- AlTa₆C₄ (Cmcm): r2SCAN formation energy -0.61 eV/atom
- WS₂ (tungsten(IV) sulfide) (R3m): PBEsol, with HSE06's band energies weighted electron mobility μ(m*_DOS/me)^(3/2) 1400 cm²/Vs, product of the hole mobility and the 3/2 power of the relative DOS effective mass 320 cm²/Vs, μp in the basal plane of a uniaxial (tetragonal, trigonal or hexagonal) crystal 1000 cm²/Vs, μe ∥ c in a uniaxial crystal 1600 cm²/Vs, μ_amb 1026 cm²/Vs
- CrBaTeO₆ (C2): r2SCAN, with HSE06's ε∞ ε(0) 12.5
- AcIr2In2 (I4/mmm): r2SCAN+rVV10 G-modulus 24 GPa, Young's modulus 69 GPa
- Janus SnSeS (P3m1): HSE06 computed direct band gap 2.19 eV
- CuC₄N₂H₄Cl₂ (C2/m): r2SCAN+rVV10 volume 11.2 Å³/atom; vs measured: volume = 11.75 Å³/atom (295 K, diffraction)
- Hf6CO2 (P-31m): r2SCAN G-modulus 83 GPa, Young's modulus 216 GPa
- SnZn₂Se₄ (I4̄2m): DD-RSH-CAM with spin-orbit coupling computed DD-RSH-CAM direct–fundamental gap difference Eg,dir − Eg 0.00 eV
- In₃PdBa (Cmcm): r2SCAN+rVV10 density 7.33 g cm⁻³, signed distance to the hull of all other phases (positive above) 6 meV per atom, cohesive energy 3.54 eV/atom, DOS at EF 0.35 per eV per atom
- Cu2TeSe3 (Cc): r2SCAN+rVV10 κ_lat along the a axis at 300 K from the phonon Boltzmann equation in r2SCAN 1.11 W/(m K), lattice thermal conductivity along the b axis at 300 K (BTE, r2SCAN) 0.85 W/(m K), κL along c at 300 K (r2SCAN-BTE) 1.00 W/(m K), mean free path above which phonons carry half of the heat at 300 K (Boltzmann transport, r²SCAN) 29.7 nm, direction-averaged phonon thermal conductivity of the isotopically pure crystal at 300 K from the Boltzmann transport equation with r2SCAN 0.95 W/(m K), proportion of heat-carrying phonon scattering due to four-phonon interactions in an r2SCAN BTE calculation at 300 K 14.7 %
- Bi₅Sc₆Te (C2/m): r2SCAN with the coupling to phonons r2SCAN Sommerfeld coefficient 8.56 mJ/(mol K²)
- RuTa₄ (R3̄m): r2SCAN bulk elastic modulus 231 GPa
- BiSbSe₃(100) (Pnma): r2SCAN+rVV10 ionization potential 5.46 eV
- WTi (Cmmm), wavelength: 555, thickness: 200: PBEsol, for the best-conducting or the mean polarisation (remark: above a zero of ε1 at 2.32 eV that is too damped to count) lowest plasmon energy ħω_p (highest-conductivity or averaged polarization) 10.06 eV
- MnCaGe₂O₆ (C2/c): r2SCAN+U site magnetic moment (max.) 4.21 μ_B, net magnetization 0.00 T, energy gain of the FM state over the most stable alternative spin configuration -8 meV per magnetic atom; vs measured: ordered moment = 4.1 μB (for Mn, 1.4 K)
- Zr₄C₃N (R3̄m): r2SCAN, from the Fermi surface mean plasma frequency 4.40 eV